Q: What does r2SCAN+rVV10 give for InI2Br (P1)?
A: The energy of formation is -0.74 eV/atom.

Task: estimate the r2SCAN result for NaGe2N3 (Cmc2_1).
Answer: energy of formation -0.31 eV/atom

Task: estimate the HSE06 result for magnesium bromate (Mg(BrO3)2) (Fdd2).
Answer: computed least direct gap 5.74 eV

Q: What does r2SCAN+U give for Cu2Mn3F10 (P1)?
A: The energy of formation is -2.48 eV/atom.

Q: What does r2SCAN+U give for CsMnHP3O10 (C2)?
A: The volume is 14.7 Å³/atom.
When it is measured, the volume is 14.49 Å³/atom (diffraction).

Q: What does r2SCAN give for Fe4Ni3H3 (R3)?
A: The largest atomic moment is 2.63 μB, the magnetisation is 1.71 T, the size of the spin polarisation at Fermi level is 69 % and the lead of parallel spins over the best other order is 93 meV per magnetic atom.

Q: What does r2SCAN give for MoMn3B4 (Pmm2)?
A: The energy of formation is -0.47 eV/atom.

Task: estimate the r2SCANh result for PbFCl-type calcium chloride fluoride.
Answer: computed least direct gap 7.16 eV, density 3.06 g/cm³ and energy above competing phases -28 meV/atom

Q: What does r2SCAN give for K2LiFeH6 (Fm-3m)?
A: The density is 2.14 g/cm³ and the cohesive energy is 2.40 eV/atom.

Q: What does r2SCAN give for K2CeGa6 (R-3m)?
A: The largest atomic moment is 1.10 μB and the size of the spin polarisation at Fermi level is 0.0 %.

Q: What does HSE06 give for NaH2BS3O12 (C2)?
A: The computed band gap is 8.11 eV.

Task: estimate the PBE result for Mn2FeF6 (P-31m).
Answer: energy of formation -2.14 eV/atom

Q: What does an optimally tuned hybrid (PBE-based) give for 2H-lead diiodide (P-3m1)?
A: The tuned share of exact exchange at short range is 35.2 % and the spread of the Wannier function that it's tuned on is 3.67 Å².

Task: estimate the HSE06 result for La6Mn4P4O7 (P-4m2).
Answer: computed band gap 1.73 eV

Task: estimate the r2SCAN+D4 result for Ti3Te4 (P-3m1).
Answer: volume 25.2 Å³/atom

Q: What does r2SCAN give for KPtGa2 (R-3m)?
A: The computed band gap is 0.00 eV.

Q: What does r2SCAN+rVV10 give for FeAl2Cl8 (C2/m)?
A: The largest atomic moment is 3.55 μB, the magnetisation is 0.00 T and the lead of parallel spins over the best other order is -0.9 meV per magnetic atom.

Task: estimate the HSE06 result for Li2CaAmH6 (Fm-3m).
Answer: volume 9.8 Å³/atom

Task: estimate the PBE result for SiO2 (Fdd2).
Answer: energy of formation -2.77 eV/atom
Experiment gives SiO2 (alpha, P3121) a formation enthalpy of -910.94 kJ/mol (298 K).

Q: What does HSE06 give for Ti3Rh3Sb2As (Imm2)?
A: The computed band gap is 1.50 eV.

Q: What does r2SCAN give for NaIrP (P4/nmm)?
A: The density is 7.71 g/cm³, the cohesive energy is 4.44 eV/atom and the states at Fermi level is 0.54 per eV per atom.

Task: estimate the PBE result for Cs2NaI (R-3m).
Answer: net moment 0.00 μB/atom

Q: What does r2SCAN+rVV10 give for CuHgPS4 (Pna2_1)?
A: The volume is 20.9 Å³/atom.

Task: estimate the the learned potential PET-OMATPES, at its own relaxed structure and not DFT's result for CsKUF7 (Pmmn).
Answer: volume, as a learned potential alone relaxes it 19.96 Å³ per atom, formation energy, as a learned potential alone relaxes it -3.601 eV per atom and energy above rivals, as a learned potential alone relaxes it 27 meV per atom

Q: What does r2SCAN+rVV10 give for CoTiO2(OH)3 (P1)?
A: The energy of formation is -1.79 eV/atom.

Task: estimate the r2SCAN+rVV10 result for NbHS2 (P6_3/mmc).
Answer: energy of formation -1.00 eV/atom

Task: estimate the HSE06 result for MgTi2TaN5 (Cm).
Answer: computed band gap 2.27 eV

Task: estimate the r2SCAN+rVV10 result for KSr2YSe4 (Cmmm).
Answer: volume 29.5 Å³/atom

Q: What does r2SCANh give for Sr3SnTeS7 (P6_3)?
A: The net moment is 0.00 μB/atom.

Task: estimate the HSE06 result for LuCuCl4 (I4_1/a).
Answer: computed band gap 4.20 eV

Q: What does r2SCAN give for potassium lithium yttrium fluoride (KLiYF5) (P2_1/c)?
A: The net moment is 0.00 μB/atom.

Task: estimate the r2SCAN result for Ti3O4 (Cmcm).
Answer: net moment 0.00 μB/atom